Calculated properties

| Formula | Space group | System | lab value | Functional | Remark | Result |
|---|---|---|---|---|---|---|
| zinc-blende InN | - | neutral In self-interstitial (In_i), 32-atom supercell, In-rich conditions | - | PET-OMat-S (machine-learned potential) | - | defect formation energy 5.91 eV |
| PbBr2 | P6_3mc | isolated sheet, 1 monolayer | - | LDA | - | ionization energy 7.05 eV |
| Hf3S5Se | R3 | isolated sheet, 2-layer | - | PBEsol | - | electron effective mass 0.42 m_e |
| CO2 | - | slab cut parallel to the (0001) plane, thickness of about 8 Å, with substitution of the outermost O by Se | - | PBEsol | doubtful | conduction band minimum below the vacuum level 3.56 eV |
| SnSi7 | Cm | - | - | PBEsol | - | cell length a 14.61 Å; b lattice parameter 3.923 Å; unit-cell edge length c 6.787 Å; D_calc 3.034 g/cc; mean distance to the closest neighbouring atom 2.377 Å; average nearest-neighbor distance around Sn (CN = 4) 2.525 Å |
| InGa2AlO6 | R3 | - | - | PBE+D3 | doubtful | reciprocal of the direction-averaged inverse hole effective mass 1.499 m_e |
| MgZnO2 | P3m1 | - | - | r²SCAN | - | cell length a 3.261 Å; unit-cell edge length c 5.129 Å |
| Ba2OS | R-3m | neutral O vacancy (V_O), 28 atoms per supercell | - | optB88-vdW | doubtful: a missing or small moment may come from starting with too little spin, or none | net magnetic moment of the simulation cell (spin only) 0.000 μ_B; largest local spin magnetic moment μ_spin 0.000 μ_B |
| anti-rutile Ti2N | - | neutral Ti vacancy (V_Ti), 24-atom supercell, N-rich conditions | - | PBE | - | defect formation energy 1.67 eV |
| (100)-oriented rutile TiO2 surface | P4_2/mnm | film 6.9 angstroms in thickness | TiO2 (rutile, P42/mnm): electron affinity = 4 eV | rSCAN | - | conduction band minimum below the vacuum level 5.78 eV |
| (010)-oriented Cd2Hg3Se2Te3 surface | Cm | film 4.6 angstroms in thickness | - | HSEsol | - | calculated Eg (direct) 2.205 eV |
| YAlGe | Cmcm | - | - | PET-OMat-S (machine-learned potential) | - | formation energy from the elements -0.66 eV atom⁻¹ |
| Y4Bi2NbSbO14 | C2/m | - | - | PBE | - | V/N 14.1 A^3/atom |
| MnCrGa2 | Fm-3m | (110) surface, 6.2 Å film | - | LDA | - | magnetic moment 1.20 μB/atom |
| epsilon-TiH2 | I4/mmm | (101) surface, 7.6 Å film | bulk TiH2 (Fm-3m): band gap = 0 eV (metallic, no gap) | PBE | - | calculated Eg 0.00 eV |
| (001)-oriented SnSiO4 surface | P-42_1m | film 11.9 angstroms in thickness | - | PBEsol | - | surface energy per unit area 2.54 J/m^2 |